When half-Heusler TaIrGe is calculated with PBEsol+SOC (remark: doubtful), the hole conductivity effective mass (directional harmonic mean) is 0.882 m_0. We ran DFT (r2SCAN) on tetragonal LaIrGe (I4<sub>1</sub>md) and found that its ρ<sub>0λ</sub> along c is 49.14 10⁻¹⁶ Ω m². When orthorhombic Nb<sub>2</sub>TaMo (Cmm2) is calculated with DFT (r2SCAN), the cell volume per atom is 17.4 Å3/atom. When tetragonal Sr<sub>2</sub>ScAgO<sub>4</sub> (P4/mmm) (in the unit cell of Ba<sub>2</sub>ScAgO<sub>4</sub>) is calculated with DFT (r2SCAN), the calculated energy band gap is 2.33 eV. When rhombohedral NaBiHf<sub>2</sub>O<sub>6</sub> (R3) (uniaxial strain ε = +3% along [11-20]) is calculated with DFT (PBEsol), the calculated energy band gap is 3.17 eV. We ran DFT-LDA on tetragonal Cs<sub>2</sub>CaBr<sub>2</sub>I<sub>2</sub> (I4/mmm) and found that its conduction-band effective mass is 0.31 m_0. When MgYCo4 (F-43m) is calculated with BEEF-vdW, the lowest q = 0 optical phonon frequency ν<sub>opt</sub> (minus sign if imaginary) is 137.6 1/cm. When tetragonal ordered Cd<sub>0.6</sub>Hg<sub>0.4</sub>Se (I-4m2) (uniaxial strain ε = +2% along [100]) is calculated with MS1, the strain energy is 1.236 meV per atom and the uniaxial stress (+ tensile, − compressive) is 0.882 GPa. When monoclinic Cs<sub>3</sub>KAuI<sub>2</sub>Cl (Pm) is calculated with DFT (PBEsol) (remark: doubtful), the conduction-band effective mass is 0.64 m_0. When cotunnite-type ZrO2 (Pnma) is calculated with MACE-MPA-0 (machine-learned potential), the cell volume per atom is 10.6 Å3/atom. When ZrO2 (P21/c) is measured, the volume is 11.74 Å³/atom (diffraction). When rhombohedral LaFe<sub>2</sub>Al (R-3m) is calculated with rSCAN (remark: doubtful: it includes the strain energy of another functional's geometry), the E<sub>form</sub> is -0.07 eV per atom. We ran DFT (PBEsol) on TiAl2Si (I4/mmm) (on the lattice of ZrAl2Si) and found that its mean nearest-neighbour distance is 2.705 Å and its ⟨d<sub>NN</sub>⟩ (Ti site, 12-fold coordination) is 2.869 Å. When hexagonal CrRh<sub>2</sub> (P6<sub>3</sub>/mmc) is calculated with DFT (PBEsol), the E<sub>form</sub> is -0.11 eV per atom. When tetragonal Rb<sub>2</sub>TiBr<sub>4</sub>Cl<sub>2</sub> (I4/mmm) is calculated with DFT (r2SCAN), the cell volume per atom is 31.2 Å3/atom. When ScInOSe2 (P4/nmm) is calculated with SevenNet-l3i5 (machine-learned potential), the E<sub>form</sub> is -1.65 eV per atom. When cubic Be<sub>5</sub>Cu (F-43m) is calculated with DFT (PBEsol), the bulk elastic modulus is 134 GPa. We ran DD-RSH-CAM on rhombohedral KTlI<sub>2</sub> (R3m) (uniaxial strain ε = +1.5% along [11-20]) and found that its calculated minimum vertical band gap is 4.533 eV. We ran r2SCAN+rVV10 on ZrRh2 (P63/mmc) and found that its cell volume per atom is 15.9 Å3/atom. When trigonal NaSrScF<sub>6</sub> (P312) is calculated with HSE06+BSE, the E<sub>b</sub>^exc of the direct-exciton ground state is 3.478 eV, the E<sub>opt</sub> (first bright exciton) is 6.236 eV and the n(589 nm) with excitonic effects is 1.515. When B2Al4Sb5As (P3m1) is calculated with r2SCAN+D3(BJ) (remark: doubtful: the gap is so narrow that the bands may be crossed or inverted), the calculated minimum vertical band gap is 0.067 eV. When monoclinic ZrS<sub>3</sub> (P2<sub>1</sub>/m) (-3.6% (001) biaxial strain) is calculated with r2SCAN+D3(BJ), the unit cell dimension a is 4.949 Å, the cell parameter along the b axis is 3.502 Å, the cell parameter along the c axis is 9.163 Å, the calculated density is 3.948 g cm⁻³, the mean nearest-neighbour distance is 2.324 Å and the min. Zr–1NN distance is 2.584 Å. As measured, ZrS3 (P21/m) has a = 5.134, b = 3.636, c = 9.003 Å (powder XRD, on the paper's own axes). As measured, unstrained ZrS3 (monoclinic, P21/m) has a density of 3.66 g/cm³ (298 K). When tetragonal LiGaTe<sub>2</sub> (P-4m2) is calculated with rSCAN, the E<sub>form</sub> is -0.72 eV per atom. We ran DFT (PBEsol) on trigonal BaCa<sub>2</sub>Bi<sub>2</sub> (P-3m1) and found that its bulk elastic modulus is 29 GPa. We ran LC-ωPBE on Ga2BP3 (Cmc21) (-1.5% uniaxial strain along [010]) and found that its calculated minimum vertical band gap is 6.720 eV.